Computed values

r2SCAN run on orthorhombic ordered CuIn0.5Ga0.5Se2 (space group Pmn21) finished: V/N = 23.1 Å³ per atom
r2SCAN run on V2Mo3O14 (space group P21/m) finished: V/N = 13.6 Å³ per atom
r2SCAN run on cubic Ir3Pb7 (space group Im-3m), treated as non-magnetic finished: V/N = 23.9 Å³ per atom
PBEsol run on hexagonal HfVAlC (space group P63mc) finished: V/N = 13.9 Å³ per atom
r2SCAN run on RbAsN2 (space group Cmce) finished: V/N = 17.5 Å³ per atom
r2SCAN run on PdSi9 (space group R-3m) finished: V/N = 19.6 Å³ per atom
HSE06+D3 run on rhombohedral ordered ZnSe0.2S0.8 (space group R3m) finished: V/N = 19.8 Å³ per atom
r2SCANh run on delafossite CuAlO2 (space group R-3m) finished: V/N = 9.8 Å³ per atom [measured: volume 10.04 Å³/atom (diffraction)]
r2SCAN run on tetragonal Sc9Co4Ga2Si (space group P4/mmm) finished: V/N = 17.8 Å³ per atom
r2SCAN run on tetragonal AlTi36N40 (space group P4) finished: V/N = 9.7 Å³ per atom
r2SCAN+rVV10 run on cubic LiBa4B3N6 (space group Im-3m) finished: V/N = 17.1 Å³ per atom
r2SCAN+U run on tetragonal Mo3O4 (space group I41/amd) finished: V/N = 12.8 Å³ per atom
r2SCAN run on Ni5Ga2N (space group Cmmm) finished: V/N = 10.8 Å³ per atom
HSE06 run on hexagonal Ca6RhCu3Zn2As6 (space group P-62m) finished: V/N = 20.7 Å³ per atom
r2SCAN run on triclinic Ca8In2O11 (space group P1), treated as non-magnetic finished: V/N = 14.0 Å³ per atom
HSE06 run on Ruddlesden–Popper Ba3Sn2O7 finished: V/N = 15.3 Å³ per atom